Simulation summary

We ran PET-MAD-S 1.6+D3(BJ) (machine-learned potential) on the cesium mercury sulfide Cs₂HgS₂ [Pbam] and found that its enthalpy of formation is -1.10 eV/atom. When hexagonal La₂O₂S [P-3m1] ((10-10)-plane biaxial strain: +2.4%) is calculated with rSCAN, the theoretical direct band gap is 3.595 eV. When the indium gallium oxide InGaO₂ [P6₃/mmc] is calculated with DFT-PBE, the density is 6.765 g cm⁻³, the mean nearest-neighbour distance is 2.098 angstrom, the unit cell dimension a is 3.043 angstrom, the unit-cell edge length c is 13.26 angstrom and the average nearest-neighbor distance at the 2-coordinate In site is 2.292 angstrom. We ran DFT-PBE on MgZnO2 [R3m] (+2.4% uniaxial strain along [11-20]) and found that its ΔE vs. the undeformed cell is 2.474 meV atom⁻¹ and its uniaxial stress σ (positive in tension) is 2.709 GPa. When fluorite-type PtGa₂ ((001)-plane biaxial strain: +0.8%) is calculated with DFT-PBE, the density is 10.20 g cm⁻³, the mean nearest-neighbour distance is 2.606 angstrom, the shortest bond length from Pt to its first coordination sphere is 2.606 angstrom, the distance from Pt to its farthest first-shell neighbor is 2.606 angstrom and the out-of-plane strain normal to (001) is -1.206 %. When MgCdSe2 [P63mc] is calculated with HSE06@PBE, the theoretical direct band gap is 2.100 eV. We ran DFT (LDA) on the barium strontium oxide BaSrO₂ [R-3m] (R-3m ordering) and found that its volume is 18.4 Å^3/atom. Experimentally, P3N5 (Imm2) at ambient pressure has a volume of 9.25 Å³/atom (diffraction). When gamma-P3N5 [Imm2] (at 6 GPa) is calculated with rev-vdW-DF2, the volume is 9.0 Å^3/atom. We ran DFT-PBE on Ga₃P₂Sb [I-4m2] and found that its ΘD (elastic) is 340.4 K. We ran DFT (r2SCAN) on Cd₂SSe [R3m] ((0001)-plane biaxial strain: +1.5%) and found that its effective mass of electrons is 0.12 m_e. We ran DFT (LDA) on tetragonal Pt₂Si (uniaxial strain ∥ [001]: +0.5%) and found that its average DOS within approximately ±0.2 eV of the Fermi level is 0.239 states/eV per atom, its Fermi velocity averaged over the Fermi surface is 10.91 10⁵ m/s, its ΔE vs. the undeformed cell is 0.203 meV atom⁻¹ and its uniaxial stress σ (positive in tension) is 0.896 GPa. When trigonal Te [P3121] (+2% biaxial strain in the (0001) plane) is calculated with MACE-MPA-0+D3(BJ) (machine-learned potential) (remark: doubtful: it relaxed to a cell whose proportions differ from the given one's by over 8%), the lowest optical phonon frequency at Γ (imaginary shown as negative) is 68.51 cm-1.